## Li$_{2}$GeO$_{3}$ (Cmc2$_{1}$), biaxially strained by -2.4% in the (001) plane, cell otherwise fixed
HSE06@PBE results
calculated energy gap: 5.7 eV
measured: unstrained Li2GeO3 (Cmc21): optical gap = 6.0 eV

## Sr3AsBi (Pm-3m)
PBEsol+D3(BJ) results
aggregate compressional wave velocity V$_{P}$: 3.620 km s⁻¹
v$_{t}$ (polycrystal): 2.152 km s⁻¹
elastic Debye temperature θ$_{D}$: 212.3 K

## ZrSiO$_{4}$ (R$\bar{3}$m), under 6 GPa
PBE results
lattice constant a: 5.398 Å
length of lattice vector c: 30.77 Å
density: 2.352 g/cm^3
mean NN distance: 1.729 Å
minimum distance from Zr to its nearest neighbors: 1.887 Å
maximum first-shell bond length around zirconium: 1.972 Å
measured: ZrSiO4 (zircon, I41/amd) at ambient pressure: density = 4.7 g/cm³ (298 K)

## FeMg$_{3}$Te$_{4}$ (P$\bar{4}$m2), +2.4% (110) biaxial strain
LDA results
cell volume per atom: 31 Å³/atom

## Ca2NiMoO6 (Fm-3m)
LAK results
magnetic moment per atom: 0.2 μB per atom

## hcp Ta
PBE results
density: 16.04 g/cm^3
mean NN distance: 2.901 Å
lattice constant a: 2.901 Å
length of lattice vector c: 5.141 Å
⟨d$_{NN}$⟩ (Ta site, 12-fold coordination): 2.984 Å
measured: Ta (cubic, Im-3m): density = 16.6 g/cm³

## SnVS$_{2}$Se$_{2}$, sheet, -1.5% in-plane uniaxial strain perpendicular to the shortest lattice vector
PBE results
magnetic moment per atom: 0.1 μB per atom

## CaF2-type NiSi$_{2}$
PW91 results
cell volume per atom: 14 Å³/atom
measured: volume = 13.17 Å³/atom (diffraction)

## Ni$_{3}$V (I4/mmm), constrained to the VPd$_{3}$ lattice
r²SCAN results
remark: doubtful
magnetic moment per atom: 0.2 μB per atom

## Zr$_{3}$HfO$_{8}$ (P$\bar{4}$m2)
PBE results
cell volume per atom: 11 Å³/atom

## AlYN$_{2}$ (I4$_{1}$/amd)
SevenNet-l3i5 (machine-learned potential) results
ΔH$_{f}$: -1.2 eV atom⁻¹

## SnZrTe$_{4}$, sheet, uniaxial strain of +2.4% parallel to the shortest primitive vector, no Poisson relaxation
PBE results
work function: 5.2 eV

## Ga$_{4}$Te$_{2}$SeS (P3m1), P3m1 ordered phase, 0% dissimilar pairs
revPBE+D3 results
remark: doubtful: it includes the strain energy of another functional's geometry
total energy minus that of the P3m1 configuration in which 25% of pairs are unlike: 1.846 meV atom⁻¹

## SbTaBr8 (P2/m)
PBE+D3(BJ) results
remark: without LO-TO splitting
highest Γ-point phonon frequency: 245 1/cm

## AuCo2BiO4 (C2/m)
PET-OMat-S (machine-learned potential) results
remark: without LO-TO splitting
highest Γ-point phonon frequency: 586 1/cm

## Ga$_{2}$AlLi$_{3}$S$_{3}$Se$_{3}$ (Cm)
rVV10 results
remark: doubtful
electron band mass: 0.42 m_0

## SnC (Fm-3m)
r2SCAN+D3(BJ) results
cell volume per atom: 13 Å³/atom

## AlBN$_{2}$ (R3m), +1% (0001) biaxial strain
SevenNet-l3i5 (machine-learned potential) results
cell volume per atom: 9 Å³/atom

## Ru2SnSeS2 (Pc), +1% uniaxial strain along [010]
PBEsol results
lattice constant a: 6.110 Å
cell length b: 6.082 Å
length of lattice vector c: 6.096 Å
density: 7.338 g/cm^3
mean NN distance: 2.361 Å
minimum distance from S to its nearest neighbors: 2.258 Å

## W15Co (Pm-3m)
PBEsol results
cell volume per atom: 15 Å³/atom

## L11 CoPt (R-3m), spins alternating (11-20) planes
PBE results
magnetic moment per atom: 0.0 μB per atom
measured: CoPt (tetragonal, P4/mmm): saturation moment per atom = 1.18 μB (low temperature)

## Ge$_{3}$SiO$_{8}$ (P2/m), +1% (100) biaxial strain
LDA results
electron band mass: 0.29 m_0

## AlGaN$_{2}$ (Pmn2$_{1}$), -3% (100) biaxial strain
GLLB-SC results
electron band mass: 0.29 m_0

## Th2N2S (I4/mmm)
r²SCAN results
electron band mass: 0.87 m_0

## Nb$_{3}$TaTi$_{2}$N$_{6}$ (Cm), -2.4% (100) biaxial strain
PET-OMat-S (machine-learned potential) results
cell volume per atom: 10 Å³/atom

## Si5GeN8 (Cc), -1% biaxial strain in the (001) plane
GFN1-xTB (tight binding) results
electron band mass: 1.15 m_0

## AlGa$_{3}$N$_{4}$ (Amm2), under 1.5 GPa
HSE06@PBE results
calculated min. direct gap: 3.603 eV
measured: AlGa3N4 (alloy, P63mc): band gap = 3.95 eV (film, 106 nm, 300 K, spectroscopic ellipsometry)

## Mg3HgZn2O6 (P3m1)
HSE03 results
calculated energy gap: 1.1 eV

## Al$_{2}$AsSb (P$\bar{4}$m2)
r²SCAN results
hole effective mass (harmonic mean over directions): 0.222 m_0

## CuLaOS (P4/nmm)
GW (G0W0 from PBE) results
calculated energy gap: 2.5 eV
measured: band gap = 3.1 eV (ZrCuSiAs type)

## Al$_{3}$P$_{2}$As (Imm2)
GFN1-xTB (tight binding) results
lowest ω$_{opt}$(Γ) (< 0 if imaginary): 87.87 1/cm

## Al$_{4}$TeSe$_{2}$S (P3m1), strained +0.75% in shear between [1$\bar{1}$00] and [11$\bar{2}$0]
PBE+D3(BJ) results
mean NN distance: 2.470 Å
minimum distance from S to its nearest neighbors: 2.375 Å
maximum first-shell bond length around sulfur: 2.382 Å